When Rb$_2$InH$_5$ (No. 123) is calculated with PET-OMAD-S (machine-learned potential), the VRH shear modulus G is 10.94 GPa, the Hill Young's modulus E$_H$ is 26.53 GPa, the elastic modulus C$_{11}$ is 29.50 GPa, the elastic modulus C$_{12}$ is 1.62 GPa, the elastic modulus C$_{13}$ is 8.41 GPa and the elastic modulus C$_{33}$ is 50.42 GPa.
We ran vdW-DF2 on AmBi (R-3m) and found that its cell volume per atom is 38.2 A^3/atom.
We ran HSE06+D3 on C$_5$H$_4$F$_2$OS$_2$ (No. 15) and found that its lattice constant a is 13.93 Å, its unit cell dimension b is 7.795 Å, its c-axis lattice parameter is 7.317 Å, its mass density is 1.641 g cm⁻³, its average nearest-neighbor distance ⟨d$_{NN}$⟩ is 1.281 Å and its conventional unit cell angle β is 111.8 deg.
We ran HSEsol on C14H10 (P21) (at 1.5 GPa) and found that its calculated direct band gap is 3.359 eV.
We ran HISS on PbCu₄SiS₄Se₂ (Cm, #8) (remark: doubtful) and found that its calculated direct band gap is 0.280 eV.
When Bi$_2$InO$_4$F (No. 12) (ε$_{biax}$ = +1.6% in the (001) plane) is calculated with PBEsol, the cell volume per atom is 14.1 A^3/atom.
We ran PBEsol on In$_2$Sb$_2$Al$_3$As$_7$ (No. 160) (lattice fixed to that of In$_2$Ga$_2$Al$_3$As$_7$) and found that its density of states N(E) averaged over approximately E$_F$ ± 0.4 eV is 0.356 states/eV per atom.
Experimentally, Ba2FeMoO6 (Fm-3m) has a saturation moment per atom of 0.372 μB (polycrystal, 10 K, SQUID magnetometry). When cubic double perovskite barium ferromolybdate is calculated with LDA (VWN), the magnetization M is 0.40 μB per atom.
We ran r2SCAN on Sc4RhCu2Ga (R-3m) and found that its density of states N(E) averaged over approximately E$_F$ ± 0.2 eV is 0.591 states/eV per atom.
We ran PET-OMAD-S (machine-learned potential) on CuAsSe$_4$ (No. 15) (remark: doubtful: it relaxed to a cell whose proportions differ from the given one's by over 8%) and found that its lowest optical phonon frequency at Γ (imaginary shown as negative) is -77.40 cm^-1.
When Sr$_2$FeIr$_4$Ge$_3$ (No. 115) (lattice fixed to that of Ca$_2$FeIr$_4$Ge$_3$) is calculated with PBEsol, the density of states N(E) averaged over approximately E$_F$ ± 0.2 eV is 0.604 states/eV per atom, the degree of spin polarisation around E$_F$ is -32.59 % and the largest atomic spin magnetic moment is 2.659 μ_B.
When Li$_4$Co$_7$O$_{16}$ (No. 4) is calculated with vdW-DF2, the ΔE$_f$ is -1.51 eV atom⁻¹.